Benchmark for Ce6Si4S17 (P-1)

Density: experiment: 3.934 g/cm³ (triclinic, calculated from X-ray cell) | calculated: r2SCAN 3.86 g/cm³
Volume: experiment: 23.41 Å³/atom (diffraction) | calculated: revPBE+D3 22.39 Å³/atom; BLYP 25.75 Å³/atom; LDA 21.68 Å³/atom; PBE 24 Å³/atom; revPBE 24.82 Å³/atom; PBE+D3 22.78 Å³/atom; PBEsol 22.61 Å³/atom; r2SCAN 23.84 Å³/atom; r²SCAN+D4 23.48 Å³/atom; RPBE 25.14 Å³/atom; r²SCAN+D3 23.33 Å³/atom; r²SCAN+rVV10 23.39 Å³/atom
Band gap: experiment: 2.56 eV (triclinic) | calculated: PBE 0.12 eV; BLYP 0.13 eV; HSE06, on the r²SCAN structure 3.58 eV; LC-ωPBE, on the r²SCAN structure 8.61 eV; LDA 0.00 eV; revPBE 0.12 eV; PBEsol 0.00 eV; r²SCAN+U, with Ce³⁺ and U = 5 eV, on the r²SCAN structure 2.89 eV; PBE+D3 0.12 eV; HSE06 3.60 eV; r2SCAN 0.58 eV; B3LYP, on the r²SCAN structure 3.82 eV; r²SCAN+rVV10 0.60 eV; RPBE 0.12 eV